DFT (PBEsol) run on Ga2 N1 P1(112̄0) surface in P3m1, film thickness 3.5 Å finished: calculated smallest direct gap = 2.248 eV
DFT (PBE) run on ditantalum pentoxide(110) surface in Cmmm, film thickness 11.1 Å finished: calculated smallest direct gap = 2.858 eV [lab value: bulk Ta2O5 (Amm2): band gap 4.0 eV (powder, diffuse reflectance)]